Simulation summary

| Crystal | Space group | System | Theory | Remark | Result | measured |
|---|---|---|---|---|---|---|
| tungsten dinitride | Fd-3m, #227 | ε = +4.5% along [001], all other strain components zero | PBEsol | - | calculated smallest direct gap 0.551 eV | - |
| In4Te3S | Cmmm, #65 | under biaxial strain of +1.6% in the (001) plane | PBE | - | longest distance from In to its first shell of neighbours 3.684 Å; strain normal to the (001) plane -1.000 % | - |
| CsK3Cr2F12 | P-4m2 | - | PBE+U | - | energy of formation -2.97 eV/atom | - |
| HgZnSe2 | P2 | - | MACE-MPA-0 (machine-learned potential) | - | bulk modulus 48 GPa | - |
| hafnium silicate | I-4m2, #119 | - | PBE | doubtful | hole mass (harmonic mean over directions) 4.746 m_e | - |
| Zr6CN5 | P2/m, #10 | ε = +3.6% along [100], all other strain components zero | r²SCAN | - | calculated band gap 0.00 eV | - |
| PtZrSi | F-43m, #216 | - | PET-MAD-S 1.6+D3(BJ) (machine-learned potential) | - | volume 18.7 Å³/atom | PtZrSi (Pnma): volume 16.17 Å³/atom (295 K, diffraction) |
| CaBa | Pm-3m, #221 | - | PBEsol | without LO-TO splitting | top optical phonon 128 cm-1 | - |
| GeNbCSn | Pmm2, #25 | - | r²SCAN | - | density 6.251 g/cm³; mean distance to the nearest neighbour 2.254 Å; lattice constant a 3.294 Å; lattice constant b 3.780 Å; lattice constant c 6.320 Å; mean distance from the Nb site to its 2 nearest neighbours 2.083 Å | - |
| WGeO4 | P4/mmm, #123 | - | PBE | - | density of states within about 0.2 eV of the Fermi level 0.536 states/eV per atom | - |
| SnHgS2 | R3m | - | GW (G0W0 from PBE) | - | calculated band gap 0.80 eV | - |
| NbHfSr2O6 | P4/mmm, #123 | - | PBE | - | lattice constant a 4.097 Å; lattice constant c 8.221 Å; density 6.532 g/cm³; mean distance to the nearest neighbour 2.213 Å | - |
| Nb2LiNaO6 | R3, #146 | under 3 GPa | PBE0@PBE | - | calculated smallest direct gap 5.842 eV | - |
| Mg3B5C | Amm2, #38 | - | vdW-DF-cx | - | density of states within about 0.2 eV of the Fermi level 0.152 states/eV per atom | - |
| pyrochlore Lu2Ti2O7 | Fd-3m | -1% biaxial strain in the (001) plane | PBE | - | energy relative to the unstrained cell 2.734 meV/atom; mean in-plane stress, positive in tension -3.865 GPa | - |
| WCo2 | I4/mmm | - | PBEsol | - | mean distance to the nearest neighbour 2.495 Å; lattice constant a 3.031 Å; lattice constant c 7.803 Å; mean distance from the Co site to its 8 nearest neighbours 2.513 Å | - |